r²SCAN+rVV10 run on BeGaReO6 (space group P21) finished: cell volume per atom = 13.2 Å³ per atom
r²SCAN+rVV10 run on ordered MgTe0.5S0.5 (space group I-42d) finished: cell volume per atom = 27.4 Å³ per atom
r²SCAN+rVV10 run on Rb2LiTl2Cl5 (space group P4/m) finished: cell volume per atom = 27.3 Å³ per atom
r²SCAN+U run on FeF3 (space group I4/mcm) finished: cell volume per atom = 13.9 Å³ per atom; vs experiment: FeF3 (R-3c): volume 12.98 Å³/atom (diffraction)
r²SCAN+U run on LiVMoF6 (space group R3) finished: cell volume per atom = 12.6 Å³ per atom
r²SCAN+rVV10 run on ZrSiS (space group P4/nmm) finished: cell volume per atom = 17.0 Å³ per atom; vs experiment: volume 16.86 Å³/atom (diffraction)
r²SCAN+rVV10 run on Na3Al2Bi3 (space group Cmcm) finished: cell volume per atom = 29.2 Å³ per atom
r²SCAN+rVV10 run on CsPO2F2 (space group I41md) finished: cell volume per atom = 18.3 Å³ per atom; vs experiment: CsPO2F2 (Pnma): volume 19.26 Å³/atom (diffraction)